We ran HSE06@PBE on Y₂InGaO₆ (space group P6̄m2) (at 4 GPa) and found that its calculated E_gap is 4.1 eV.
When Cs2SnI6 (space group Fm-3m) (-2% uniaxial strain along [001]) is calculated with PET-OMAD-S (machine-learned potential), the strain energy is 0.589 meV per atom and the uniaxial stress (+ tensile, − compressive) is -0.210 GPa.
When rock-salt InAs (space group Fm-3m) is calculated with revPBE, the isotropic aggregate VP is 3.769 km/s, the aggregate shear-wave velocity VS is 1.959 km/s and the ΘD (elastic) is 224.0 K. As measured, InAs (F-43m) has a longitudinal speed of sound of 4.35 km/s and a transverse speed of sound of 2.35 km/s. As measured, InAs (sphalerite, F-43m) has a Debye temperature of 249 K.
When WTaS2Se2 (space group P3m1) is calculated with PBE+D3(BJ), the ρ is 8.432 g cm⁻³, the mean nearest-neighbour (NN) spacing is 2.480 Å, the a-axis length is 3.288 Å, the unit-cell edge length c is 12.34 Å and the average distance from the Ta site to its 6 nearest neighbors is 2.516 Å.
When KCa₄AsO₃ (space group P6̄m2) (-2% biaxial strain in the (10-10) plane) is calculated with GGA-PBE, the directional harmonic mean hole mass ⟨1/mh*⟩⁻¹ is 2.224 m0, the strain energy is 4.026 meV per atom and the avg. in-plane stress (+ = tension) is -1.252 GPa.
When YLuO₃ (space group P3m1) (+3.6% biaxial strain in the (0001) plane) is calculated with GW (G0W0@PBE) (remark: doubtful: the result may have an error that comes from the set-up or the analysis), the calculated direct band gap is 5.050 eV.
When Ta2Si4C5 (space group R-3m) (at 1.5 GPa) is calculated with r²SCAN, the electronic density of states near the Fermi level (within about 0.4 eV) is 0.165 states/eV per atom.
When Au₂O₃I (space group R3̄m) (at 12 GPa) is calculated with LDA, the electronic density of states near the Fermi level (within about 0.4 eV) is 0.665 states/eV per atom.
When In2CoNiBi2 (space group R3m) is calculated with PET-OMat-S (machine-learned potential), the shear modulus (VRH average) is 26.59 GPa, the aggregate Young's modulus Y (VRH) is 70.73 GPa, the c11 is 108.0 GPa, the c12 is 49.50 GPa, the c13 is 57.26 GPa and the c33 is 82.95 GPa.
When PbCaHf₂O₆ (space group P4/mmm) (at 3 GPa) is calculated with PBE0, the calculated E_gap is 5.1 eV.
When t-hafnium(IV) oxide (+1.5% biaxial strain in the (001) plane) is calculated with LDA, the atomic volume is 11 A^3/atom. Measurements on unstrained HfO2 (P21/c) find a volume of 11.53 Å³/atom (diffraction).
We ran r²SCAN on GeSi₃O₈ (space group Fmm2) (at 12 GPa) and found that its effective mass of electrons is 0.66 m0.
We ran GGA-PBEsol on Si₃Ge₃N₈ (space group Pm) (+2.25% biaxial strain in the (010) plane) and found that its avg. in-plane stress (+ = tension) is 10.14 GPa.
When ZrCuSi₂ (space group P4/nmm) is calculated with GGA-PBE (remark: doubtful: it includes the strain energy of another functional's geometry), the ΔEf is -0.5 eV atom⁻¹.
We ran CHGNet 0.3.0 (machine-learned potential) on cubic Laves phase HfZn₂ and found that its isotropic aggregate VP is 3.271 km/s, its aggregate shear-wave velocity VS is 1.363 km/s and its ΘD (elastic) is 179.9 K. In the lab, HfZn2 (Fd-3m) shows a Debye temperature of 289 K (cubic Laves phase, MgCu2 type, polycrystal, calorimetric, at 0 K, zero field).
When CdMg₄S₃Se₂ (space group R3m) is calculated with HSE, the calculated E_gap is 3.3 eV.
When Mg₂AsCl (space group R3m) is calculated with PBE+D3(BJ) (remark: without LO-TO splitting), the highest-frequency Γ mode without LO–TO splitting is 331 1/cm.
When bismuth antimonide (space group R3m) is calculated with WC (remark: doubtful: it includes the strain energy of another functional's geometry), the ΔEf is 0.0 eV atom⁻¹.
We ran GGA-PBE on Nb₂P₅ (space group Pnma) (+0.5% biaxial strain in the (001) plane) and found that its a-axis length is 16.91 Å, its cell parameter along the b axis is 3.374 Å, its unit-cell edge length c is 7.915 Å, its ρ is 5.012 g cm⁻³, its mean nearest-neighbour (NN) spacing is 2.414 Å and its min. Nb–1NN distance is 2.514 Å. Measurements on Nb2P5 (orthorhombic high-pressure phase, quenched, Pnma) find a = 16.727, b = 3.345, c = 7.909 Å (single crystal, 150 K, Pnma setting, single-crystal X-ray diffraction, on the paper's own axes).
When TiRu₂IrO₈ (space group Pmmm) is calculated with SevenNet-0 (machine-learned potential), the shear modulus (VRH average) is 63.16 GPa and the aggregate Young's modulus Y (VRH) is 173.8 GPa.
When CuIn (space group R3̄m) is calculated with PET-OMAD-S (machine-learned potential), the energy difference ΔE with respect to the P4/mmm phase is 21.62 meV per atom.
We ran PET-OMat-S (machine-learned potential) on ReMnAl₂Si₂ (space group P4̄m2) (remark: not the ground state) and found that its shear modulus (VRH average) is 61.96 GPa, its aggregate Young's modulus Y (VRH) is 162.1 GPa, its c11 is 223.0 GPa, its c12 is 83.52 GPa, its c13 is 91.86 GPa and its c33 is 296.8 GPa.
We ran PET-MAD-S 1.6 (machine-learned potential) on YHfCoNi (space group Pmc2₁) (+0.8% uniaxial strain along [100]) and found that its atomic volume is 18 A^3/atom.
We ran RPBE on a sheet of GaSb (remark: doubtful) and found that its electronic density of states near the Fermi level (within about 0.2 eV) is 0.225 states/eV per atom.